First-principles data

In experiments on unstrained AlB2 (hexagonal AlB2-type, P6/mmm), the highest zone-centre phonon is 980 cm⁻¹ (Raman scattering). Within MACE-MPA-0 (machine-learned potential), AlB2 (space group P6/mmm, No. 191) (+2.4% [11-20] uniaxial strain) (remark: without LO-TO splitting) is found to have an ω_max(Γ) of 634 1/cm. Within PBEsol, RhTa2 (space group I4/mcm, No. 140) (lattice fixed to that of Ta2Co) is found to have a ρ(300 K) of 36 μΩ-cm. FeVSb (space group P63/mmc, No. 194) (-1.5% [1-100] uniaxial strain) was studied in WC (remark: doubtful), where its highest spin moment of any atom equals 0.000 μ_B and its spin polarisation in the vicinity of the Fermi level equals 13.64 %. Within EAM (force field), ZrNi6Al (space group P4/mmm) (-3% biaxial strain in the (110) plane) is found to have a lowest Γ-point phonon frequency excluding acoustic modes (imaginary reported as negative) of 114.9 1/cm. B4PAsSb2 (space group Pmm2) (at 12 GPa) was studied in r2SCAN+D4, where its atomic volume equals 14 Å^3/atom. NiPtCoMn (space group Pmmm, No. 47) (biaxially strained by +1.5% in the (001) plane, cell otherwise fixed) was studied in r2SCAN (remark: without LO-TO splitting), where its ω_max(Γ) equals 252 1/cm. Within r2SCAN, Cu3AsSe4 (space group I-42m) (+1.6% uniaxial strain along [001], other dimensions held) is found to have a DOS near EF (about ±0.2 eV) of 0.282 states/eV per atom. Within PBEsol, Ba2HFI2 (space group P-4m2, No. 115) (under uniaxial strain of +1.6% in the [110] direction, other dimensions fixed) is found to have a calculated Eg (direct) of 3.475 eV.